Computed values

In the lab, AgSbO3 (Fd-3m) shows a volume of 13.44 Å³/atom (298 K, diffraction). With DFT (r2SCAN), we obtain for AgSbO3 (C2/m) a V/N of 14.1 A^3/atom.
Calculations on a S-site vacancy in ordered Mg0.5Hg0.5S (I-42d) with the study of a defect in HSE06 (with r2SCAN+rVV10's lattice and size correction) yield an EC − ED (HSE06) of 1.00 eV and a distance of the deepest anion-vacancy transition level from the closest band edge in HSE06 of 1.00 eV.
With the study of a defect (r2SCAN, against HSE06's band edges, with one trapped carrier's self-interaction removed), we obtain for a F interstitial in mullite-type Bi2Al4O9 a mid-gap defect formation energy in the most favourable chemical-potential limit of 0.75 eV and a mid-gap formation enthalpy ΔHf of the F interstitial (Δμ_F = 0 relative to the element) of -2.23 eV.
With DFT (r2SCAN), we obtain for PuBO3 (R-3c) a bulk elastic modulus of 132 GPa.
Calculations on WO3 (Pbcm) with DFT (r2SCAN) (remark: no self-trapped carrier was found) yield an EST (electron) of 0.00 eV.
Calculations on Cu9Ta8O24(0 1 0) surface (C2/m) with DFT (r2SCAN) yield an electron work function of 4.22 eV.
With DFT (r2SCAN), we obtain for KTlAl2As4S10(1 1 -1) surface (P1) (remark: may be polar) a surface formation energy of 0.28 J/m².
With r2SCAN+rVV10, we obtain for Sc2Sn3Br12 (Ia-3d) a volumetric mass density of 4.68 g cm⁻³, a formation energy with respect to competing phases of 29 meV per atom and an atomization energy per atom of 3.48 eV atom⁻¹.
Calculations on Be4CdPo5 (I-4) with SCAN yield a formation enthalpy of -0.07 eV atom⁻¹.
With r2SCAN+rVV10, we obtain for LiZnI3 (P1) a bulk elastic modulus of 15 GPa.
Calculations on TiNb4Si2Sb (C2/m) with DFT (r2SCAN) yield a V/N of 17.0 A^3/atom.
Calculations on the (111) surface of TaNbW2 (Fm-3m) with DFT (r2SCAN) yield a surface formation energy of 3.33 J/m².
With G0W0 with spin-orbit coupling, we obtain for Pb2HfS4 (Pbam) a theoretical electronic band gap of 1.82 eV.
Calculations on Ag2TiS3 (P3) with hybrid DFT (HSE06) yield a theoretical smallest direct band-gap energy Eg,dir of 1.70 eV and a theoretical band-gap energy (incl. SOC) of 1.53 eV.
Calculations on Li on Be's site in Be2Si2AsP3 (C2) with a hydrogen-like model (on r2SCAN's band mass) (remark: a hydrogen-like estimate) yield an energy separation between the deepest defect level and the nearest band edge of 0.06 eV and a dopant acceptor ionisation energy from the valence-band edge of 0.06 eV.
With r2SCAN+rVV10, we obtain for the (201) surface of alpha-TeO2 (P41212) a surface formation energy of 0.65 J/m².
Calculations on Sc2OSe2 (C2/m) with DFT (r2SCAN) yield a formation enthalpy of -2.56 eV atom⁻¹.
With DFT (r2SCAN), we obtain for Fe2Rh3Pd (P4/mmm) a shear modulus G of 106 GPa and a Young's modulus E of 274 GPa.
With DFT (r2SCAN), we obtain for PbZn2O4 (R-3) a V/N of 14.4 A^3/atom.
Calculations on Ti16Ru15Ag (Fm-3m) with DFT (r2SCAN) yield a shear modulus G of 106 GPa and a Young's modulus E of 274 GPa.
With hybrid DFT (HSE06), we obtain for Hg4CdTeS4 (I-4) a theoretical electronic band gap of 0.59 eV.
With r2SCAN+rVV10, we obtain for RbKCuVSe4 (C2/c) a shear modulus G of 10 GPa and a Young's modulus E of 27 GPa.
With r2SCAN+rVV10, we obtain for Na2CuSbTe3 (P213) a Wulff-shape surface energy Σγ_hkl A_hkl/ΣA_hkl of 0.38 J/m², a flatness of the Wulff construction of 1, an equilibrium crystal shape (ECS) elongation of 1, a sphericity (Wulff construction) of 0.96 and a ΔEf (5 nm particle) of -0.405 eV atom⁻¹.
With DFT (r2SCAN), we obtain for In2Te(0001) surface (P-3m1) (remark: on (0001), next to In) an activation barrier Ea for dissociative adsorption of CO2(g) calculated with the r2SCAN functional of 1.51 eV and a r2SCAN transition-state energy for CO2 dissociation of 1.51 eV.